Simulation summary

Within hybrid DFT (HSE06), monoclinic CaGaLiN2 (P21/c) is found to have a cell length a of 5.767 Å, a lattice parameter b of 6.909 Å, a unit-cell edge length c of 5.871 Å, a ρ of 4.110 g/cc, an average nearest-neighbour interatomic distance of 2.081 Å and an angle β between the conventional lattice vectors a and c of 90.05 degrees. As measured, it has a = 5.79, b = 6.969, c = 5.895 Å (on the paper's own axes). As measured, CaGaLiN2 (monoclinic) has a density of 4.042 g/cm³ (173 K, calculated from X-ray cell).
monoclinic CuHgInTe3 (Cm) was studied in DFT (r2SCAN), where its cell length a equals 14.89 Å, its lattice parameter b equals 4.483 Å and its unit-cell edge length c equals 6.352 Å.
Within DFT (PBEsol), Ni replacing Fe in tetragonal Co2FeSi (P4/mmm) (substitution level 1/8) is found to have a cell length a of 3.863 Å, a unit-cell edge length c of 2.858 Å, a ⟨d⟩ from the doped site to its 8 NNs of 2.442 Å and a relative change in volume per atom of -0.390 %.
Within DFT (r2SCAN), Nb replacing Ta in a sheet of Se2Ta (substitution level 1/12) is found to have a cell length a of 3.471 Å and a ΔA_atom/A_atom of 0.185 %.
Within DFT (PBEsol), scheelite-type GeO4U is found to have a cell length a of 5.087 Å and a unit-cell edge length c of 10.98 Å. Experiment gives it a = 5.08, c = 11.23 Å (scheelite).
Co substituting for In in β-InSe (P63/mmc) (1 in 16) was studied in HSE06+D3, where its cell length a equals 4.031 Å, its unit-cell edge length c equals 16.98 Å, its ⟨d⟩ from the doped site to its 4 NNs equals 2.508 Å and its relative change in volume per atom equals -1.197 %.
monoclinic PtS7SeSn3 (Cm) was studied in DFT (r2SCAN), where its cell length a equals 12.62 Å, its lattice parameter b equals 7.440 Å and its unit-cell edge length c equals 7.277 Å.
Li substituting for Zn (site 3 of 3) in Sc4AuZn3 (P4/mmm) (1 in 12) was studied in DFT (r2SCAN), where its cell length a equals 4.737 Å, its unit-cell edge length c equals 6.680 Å, its ⟨d⟩ from the doped site to its 8 NNs equals 2.919 Å and its relative change in volume per atom equals 0.481 %.
Within DFT (PBEsol), orthorhombic Cd2Hg2STe3 (Pmm2) is found to have a cell length a of 4.496 Å, a lattice parameter b of 4.497 Å and a unit-cell edge length c of 12.59 Å.
Sn replacing Ge in cubic Ge6Ir7Y4 (Im-3m) (with 16.7% tin) was studied in DFT (r2SCAN), where its cell length a equals 8.424 Å, its ⟨d⟩ from the doped site to its 5 NNs equals 2.722 Å and its relative change in volume per atom equals 2.325 %.
Within r2SCAN+D3(BJ), As replacing Se (site 5 of 5) in trigonal Ga5In3S3Se5 (P3m1) (substitution level 1/15) is found to have a cell length a of 3.785 Å, a unit-cell edge length c of 32.31 Å, a ⟨d⟩ from the doped site to its 3 NNs of 2.604 Å and a relative change in volume per atom of -0.490 %.
Within DFT (r2SCAN), Cd replacing Sc in tetragonal AgBa2O4Sc (P4/mmm) (substitution level 1/4) is found to have a cell length a of 4.128 Å, a unit-cell edge length c of 8.548 Å, a ⟨d⟩ from the doped site to its 6 NNs of 2.212 Å and a relative change in volume per atom of 1.588 %.
Within DFT (r2SCAN), Mo substituting for Nb in Ba3FeNb2O9 (P-3m1) (1 in 6) (remark: doubtful) is found to have a cell length a of 5.766 Å, a unit-cell edge length c of 7.071 Å, a ⟨d⟩ from the doped site to its 6 NNs of 2.046 Å and a relative change in volume per atom of -0.802 %.
Within DFT (PBEsol), Fr2NiF6 (Fm-3m) is found to have a cell length a of 9.005 Å.
Pb3Sn2Se2Te3 (C2/m) was studied in DFT (r2SCAN), where its cell length a equals 14.84 Å, its lattice parameter b equals 4.478 Å, its unit-cell edge length c equals 10.94 Å, its ρ equals 7.345 g/cc, its average nearest-neighbour interatomic distance equals 3.096 Å and its angle β between the conventional lattice vectors a and c equals 119.4 degrees.
Within DFT (r2SCAN), Au replacing Pt (4-fold site) in tetragonal Ge4Pt3RuSr2 (P-4m2) (substitution level 1/9) is found to have a cell length a of 4.305 Å, a unit-cell edge length c of 10.47 Å, a ⟨d⟩ from the doped site to its 4 NNs of 2.593 Å and a relative change in volume per atom of 0.518 %.